DFT results

HSE06 with independent particles predicts that perovskite calcium hafnium sulfide (wavelength: 248) has a linear absorption coefficient at a wavelength of 248 nm from HSE06 hybrid-functional bands of 84.09 per μm and a HSE06 high-frequency dielectric constant in the independent-particle approximation of 6.84.

In the lab, ZnSe (F-43m) shows an electronic permittivity of 5.9. HSE06 with independent particles predicts that wurtzite zinc selenide (wavelength: 248) has a linear absorption coefficient at a wavelength of 248 nm from HSE06 hybrid-functional bands of 42.32 per μm and a HSE06 high-frequency dielectric constant in the independent-particle approximation of 5.71.